[r2SCAN] hexagonal scandium selenite (Sc2(SeO3)3) (space group No. 176): volume = 15.9 Å^3/atom; vs experiment: volume 15.68 Å³/atom (diffraction)
[HSE06 with spin-orbit coupling] chalcopyrite GeSb2Zn: k-space distance between the Weyl points nearest EF (HSE06) = 0.00 Å⁻¹, base-10 logarithm of the electron carrier concentration per cubic centimeter at room temperature, calculated with the HSE06 hybrid functional = 15.1
[the study of a defect (r²SCAN, against HSE06's band edges)] monoclinic ordered Ga0.75Al0.25N (space group No. 8), Hg_Ga: defect formation energy at mid-gap under the most favorable growth conditions = 4.68 eV
[r²SCANh] Cd2BeO3 (space group Cmc21): enthalpy of formation = -1.75 eV per atom
[r2SCAN] vacancy-ordered double perovskite Cs2HfBr6 (space group Fm-3m): rigidity modulus = 6 GPa, elastic modulus (E) = 16 GPa
[RPBE] orthorhombic Bi3HfZr2 (space group No. 63), (010) surface, slab: large: RPBE-calculated hydrogen adsorption energy ΔE_H* = -0.708 eV
[r²SCAN+rVV10] rhombohedral BaBr8Cs6 (space group No. 148), (0001) surface: E_surf = 0.13 J m⁻²
[RPBE] AgGa (space group Pnma), (100) surface: work function = 4.04 eV
[the study of a defect in HSE06 (with r²SCAN+rVV10's lattice and size correction)] rhombohedral ordered Bi2Te1.5S1.5 (space group No. 160), Mg_Bi: HSE06 donor ionization energy = 0.68 eV, HSE06 acceptor ionisation energy of the defect, measured from the top of the valence band = 0.07 eV, HSE06 depth of the defect's deepest level from the nearer band edge = 0.07 eV
[r2SCAN] tetragonal Pd2Zr (space group No. 139), (110) surface: E_surf = 1.51 J m⁻²
[HSE06] HgCd3Se4 (space group P-43m): calculated smallest direct gap = 1.06 eV
[r2SCAN] α-MgPd3 (space group No. 139), (114) surface (remark: on (114), S next to Mg and Pd, H to Pd): r2SCAN energy of H2S fragments coadsorbed on neighboring sites = -1.68 eV
[r²SCAN+rVV10] orthorhombic Br3InMg (space group No. 62), (001) surface: E_surf = 0.18 J m⁻²
[QSGW with the vertex] monoclinic In2Se5 (space group No. 12): vertex-corrected QSGW band gap = 1.70 eV, vertex-corrected QSGW direct band gap = 2.02 eV
[r2SCAN] tetragonal As32Be16PdSn15 (space group No. 81): highest magnetic moment on any atom = 0.23 μ_B, magnetisation μ0M = 0.00 T, magnitude of the spin polarization at the Fermi level = 0.00 %, magnetic energy difference ΔE = E_other − EFM (lowest-energy other order) = -13 meV per magnetic atom
[r2SCAN] triclinic N9ScTi9 (space group No. 2), dilute In impurity: dissolution energy of indium = 3.83 eV, In solution enthalpy at saturation = 3.93 eV, volume change per In solute atom = 5.7 Å3
[r²SCAN+rVV10] orthorhombic O6TiZr2 (space group No. 60): incompressibility = 195 GPa
[the study of adsorption in HSE06 (starting from r²SCAN's structures)] trigonal GaO3Si (space group No. 162), (10-11) surface: adsorption energy E_ads of H2O calculated with the HSE06 hybrid functional = -1.23 eV, adsorption energy E_ads of NH3 calculated with the HSE06 hybrid functional = -1.49 eV, HSE06-calculated ΔΔE_ads(H2O − NH3) = 0.26 eV
[r2SCAN] orthorhombic AlFe14Ge (space group No. 65), (010) surface: E_surf = 2.31 J m⁻²
[r²SCAN+U] Ca24BiCo5O36 (space group P-3): mass density = 4.15 g/cm³, signed distance to the hull of all other phases (positive above) = 39 meV atom⁻¹
[r²SCAN+rVV10] trigonal Pb2Sb2Te5 (space group No. 164): mass density = 7.12 g/cm³, signed distance to the hull of all other phases (positive above) = 13 meV atom⁻¹, E_coh per atom = 2.96 eV per atom
[r2SCAN] orthorhombic HoO3Rh (space group No. 62): mass density = 9.33 g/cm³, signed distance to the hull of all other phases (positive above) = -51 meV atom⁻¹
[r2SCAN] HfTaN2 (space group P4/mmm): incompressibility = 315 GPa
[r²SCAN+rVV10] Ba2SbI (space group R-3m): rigidity modulus = 14 GPa, elastic modulus (E) = 34 GPa
[r2SCAN] Ag3Hf2F14 (space group P-1): magnetic moment = 0.00 μB per atom
[HSE06] monoclinic CoLaN3 (space group No. 11): calculated VBM–CBM gap = 0.00 eV
[r2SCAN] orthorhombic Fe5Pd (space group No. 65), (021) surface: E_surf = 2.30 J m⁻²
[r2SCAN] trigonal diiron silicide (Fe2Si) (space group No. 164), (0001) surface (remark: on (0001), next to Fe): ΔE‡_diss(NH3*, r²SCAN) = 1.45 eV, r2SCAN E_act for surface dissociation of NH3 (gas-phase initial state) = 0.40 eV, r2SCAN energy of NH3 fragments coadsorbed on neighboring sites = -0.29 eV, ETS for NH3 dissociation in r2SCAN = 0.404 eV
[r²SCAN+rVV10] trigonal BaCu2GeS4 (space group No. 152): volume = 21.3 Å^3/atom; vs experiment: BaCu2GeS4 (P31): volume 21.65 Å³/atom (diffraction)
[r2SCAN] B1 manganese(II) oxide: magnetic moment = 0.00 μB per atom
[PBEsol] tetragonal Al2SnTi5 (space group No. 139): rigidity modulus = 64 GPa, elastic modulus (E) = 164 GPa
[r2SCAN] cubic magnesium oxide (MgO) (space group No. 225): enthalpy of formation = -2.97 eV per atom; vs experiment: formation enthalpy -601.7 kJ/mol, or -3.1181 eV/atom (298.15 K, coarse-grained)